[DFT-PBE] rocksalt LiH, biaxial ε∥ = -1.2%, (111) plane: calculated Eg (direct) = 2.970 eV
[DFT (r2SCAN)] VSnS4 (P3m1) (remark: doubtful: it includes the strain energy of another functional's geometry): E_form = -0.69 eV/atom
[rev-vdW-DF2] NbHf3Se2Te6 (P3m1): volume = 28.0 Å^3/atom
[DFT-PBEsol] Mg₄S₃Te (Pm): volume = 24.8 Å^3/atom
[PET-OMat-S+D3(BJ) (machine-learned potential)] TaNbP2 (C2): volume = 15.5 Å^3/atom
[HSE06@PBE] wurtzite AlAs (P6₃mc): calculated band gap = 2.35 eV [observed: AlAs (F-43m): band gap = 2.16 eV (298 K)]
[DFT (LDA)] BiMnS₃ (C2/m), biaxial ε∥ = +2.25%, (010) plane: largest atomic spin magnetic moment = 2.441 Bohr magnetons
[PET-MAD-S 1.6 (machine-learned potential)] Au4InBi (R3), +3% uniaxial strain along [0001], other dimensions held (remark: without LO-TO splitting): highest-frequency Γ mode without LO–TO splitting = 153 1/cm
[PBE+D3(BJ)] Hf₃Ta₂S₂Se₈ (Cm), biaxial ε∥ = -1%, (010) plane: electronic DOS in a window of about ±0.4 eV centered on the Fermi energy = 0.320 states/eV per atom, elastic strain energy = 1.487 meV atom⁻¹, average of the two in-plane principal stresses (tension taken as positive) = -1.021 GPa
[PET-OMat-S (machine-learned potential)] InAl₂N₂As (Imm2): shear modulus (VRH average) = 48.36 GPa, polycrystalline Young's modulus (Hill) = 124.7 GPa
[vdW-DF-cx] LuCu₂Tl (Fm3̄m): bulk elastic modulus = 107 GPa
[DFT-PBE] In₅GaAs₆ (P3m1): E_form = -0.24 eV/atom
[DFT-PBE] Ta₂O₅ (Pmmn), biaxial ε∥ = +0.75%, (100) plane: calculated band gap = 2.40 eV [observed: unstrained Ta2O5 (phase not stated): band gap = 4.0 eV (approximate)]
[DFT-PBE] Fe₃Co₂Ni (P4/mmm), biaxial ε∥ = +3%, (001) plane: strain along the (001) plane normal = -4.431 %
[rVV10] CuAl (P-6m2), -2.25% uniaxial strain along [0001]: calculated band gap = 0.00 eV [observed: unstrained CuAl (body-centered orthorhombic): band gap = 0 eV (metallic, no gap)]
[DFT-PBE] TiWCN (P3), at 5 GPa: electronic DOS in a window of about ±0.4 eV centered on the Fermi energy = 0.350 states/eV per atom
[revPBE] Ba₃Mn₂O₈ (R3̄m): largest atomic spin magnetic moment = 1.582 Bohr magnetons
[DFT-PBEsol] FePd (R3̄m), biaxial ε∥ = -1%, (0001) plane: calculated band gap = 0.00 eV
[DFT-PBE] Sn₃GeSi₂N₈ (Pm), under uniaxial strain of -1% in the [001] direction: volume = 13.8 Å^3/atom
[DFT (r2SCAN)] MgAl₃ (Cmmm), biaxial ε∥ = -3%, (001) plane: volume = 16.7 Å^3/atom
[DFT-PBEsol] MgZn3O4 (P3m1): density = 5.004 g/cm3, average nearest-neighbour interatomic distance = 1.969 Å, a-axis lattice constant = 3.236 Å, lattice parameter c = 10.41 Å, ⟨dNN⟩ (O site, 4-fold coordination) = 1.972 Å
[DFT-PBE] D022 NbAl₃: volume = 16.0 Å^3/atom
[GW (G0W0@PBE)] TiHfO₄ (Cmmm): calculated Eg (direct) = 3.820 eV
[rev-vdW-DF2] half-Heusler TiNiSn (F4̄3m) (remark: without LO-TO splitting): highest-frequency Γ mode without LO–TO splitting = 242 1/cm [observed: highest zone-centre phonon = 255 cm⁻¹ (Raman spectroscopy)]
[PBE0@PBE] HfZr₃Se₈ (P4̄m2), at 0.5 gigapascals (remark: doubtful: the step to a band edge, which was taken from another method's bands, may not hold here): calculated Eg (direct) = 1.892 eV
[DFT-PBEsol] TiTaO₄ (Cmmm), biaxial ε∥ = +1%, (100) plane: longest Ti bond length in the first coordination shell = 2.048 Å, strain along the (100) plane normal = -0.354 %
[HSE06@PBE] BaHg₂Si₂S₇ (Pc), lattice parameters set to BaHg₂Si₂Se₇ values: calculated band gap = 2.83 eV
[DFT-PBEsol] cubic perovskite CsCdF3 (Pm-3m), +1% uniaxial strain along [110] (remark: without LO-TO splitting): highest-frequency Γ mode without LO–TO splitting = 385 1/cm
[hybrid DFT (HSE06)] GeO (P4/nmm): calculated band gap = 1.71 eV
[hybrid DFT (HSE06)] CdHgZn₂S₄ (P3m1): calculated Eg (direct) = 1.826 eV
[SevenNet-l3i5 (machine-learned potential)] Sr₄AuInN₂ (Amm2), under uniaxial strain of +3.6% in the [100] direction: elastic strain energy = 5.318 meV atom⁻¹, σ_uniaxial (tensile > 0) = 1.826 GPa
[revTPSS] InAlBi₂ (Pmmm): electronic DOS in a window of about ±0.2 eV centered on the Fermi energy = 0.443 states/eV per atom, ⟨vF⟩ = 9.771 10⁵ m/s